Calculated properties

Calculations on Rh1 Ta5 [P4/mmm, #123] (biaxially strained by -1% in the (001) plane) with r2SCAN yield an atomic volume of 17.1 A^3/atom.
Calculations on manganese telluride (MnTe) [F-43m, #216] with PBEsol yield an atomic volume of 30.4 A^3/atom. As measured, MnTe (P63/mmc) has a volume of 25.20 Å³/atom (diffraction).
Calculations on O1 P1 Rh1 Y1 [P4/nmm, #129] with r2SCAN yield an atomic volume of 15.5 A^3/atom.
With HSE06+D3(BJ), we obtain for Mo2 S5 Te1 W1 [P3m1, #156] (biaxially strained by +0.5% in the (0001) plane) an atomic volume of 17.6 A^3/atom.
Calculations on CsNbS2 [P-6m2] with HSE03 yield an atomic volume of 22.2 A^3/atom.
With N12, we obtain for Ba1 Ca3 Ge8 [R32, #155] (uniaxial strain ∥ [0001]: -4.5%) an atomic volume of 23.6 A^3/atom.
Calculations on N2 Ta1 V1 [Pmn2₁, #31] with rMS-RPBEl yield an atomic volume of 12.0 A^3/atom.
With HSE06, we obtain for Cd3 Mg2 Se1 Te4 [R3m, #160] an atomic volume of 33.3 A^3/atom.
Calculations on Al2 O9 Sr3 Ti1 [P-3m1, #164] (biaxially strained by -0.5% in the (0001) plane) with HSE06 yield an atomic volume of 11.1 A^3/atom.
Calculations on Al2 Fe1 Y1 [Cmcm, #63] with HSE06 yield an atomic volume of 18.8 A^3/atom.
Calculations on Ba2 Bi2 O1 Sr2 [I4/mmm, #139] with vdW-DF3-opt1 yield an atomic volume of 34.1 A^3/atom.
With MACE-MPA-0 (machine-learned potential), we obtain for Au2 La1 Sn1 Zn1 [F222, #22] an atomic volume of 22.9 A^3/atom.